1. CrB-type zirconium monosilicide: GGA-PBEsol formation energy -1.03 eV per atom [experiment: ZrSi (FeB type, Pnma): formation enthalpy = -37 kcal/mol (298 K)]
2. titanium monosilicide (TiSi) (Cmmm): LDA formation energy -0.60 eV per atom [experiment: TiSi (Pnma): formation enthalpy = -145 kJ/mol, or -0.752 eV/atom (direct reaction calorimetry)]